Simulation summary

HSE06 hybrid DFT predicts that YScIn2N4 in I4/mmm (at 8 GPa) (remark: without LO-TO splitting) has a highest phonon wavenumber at q = 0 (without LO–TO splitting) of 541 cm⁻¹.
PET-OMat-S (machine-learned potential) gives tetragonal SrHfNiAs2 in I-4m2 (remark: without LO-TO splitting) a highest phonon wavenumber at q = 0 (without LO–TO splitting) of 238 cm⁻¹.
DFT (PBEsol) predicts that Li2RaGeSe4 in I-42m (remark: without LO-TO splitting) has a highest phonon wavenumber at q = 0 (without LO–TO splitting) of 299 cm⁻¹.
MACE-MPA-0 (machine-learned potential) predicts that rhombohedral Pb4SnSe2Te3 in R3m (-3% biaxial strain in the (0001) plane) (remark: without LO-TO splitting) has a highest phonon wavenumber at q = 0 (without LO–TO splitting) of 155 cm⁻¹.
PET-OMAD-S (machine-learned potential) predicts that triclinic AgInSnTe3Se in P1 (remark: without LO-TO splitting) has a highest phonon wavenumber at q = 0 (without LO–TO splitting) of 205 cm⁻¹.
r2SCAN meta-GGA gives HfTi4Mn in C2/m (-3.6% biaxial strain in the (001) plane, other dimensions held) (remark: without LO-TO splitting) a highest phonon wavenumber at q = 0 (without LO–TO splitting) of 330 cm⁻¹.
As measured, MgGeO3 (R-3) has a highest zone-centre phonon of 719 cm⁻¹ (powder, 293 K, Raman spectroscopy). r2SCAN meta-GGA gives CaIrO3-type MgGeO3 (remark: without LO-TO splitting) a highest phonon wavenumber at q = 0 (without LO–TO splitting) of 754 cm⁻¹.
HSE06 hybrid DFT predicts that In3Al2P4Sb in Imm2 (+0.8% uniaxial strain along [100]) (remark: without LO-TO splitting) has a highest phonon wavenumber at q = 0 (without LO–TO splitting) of 413 cm⁻¹.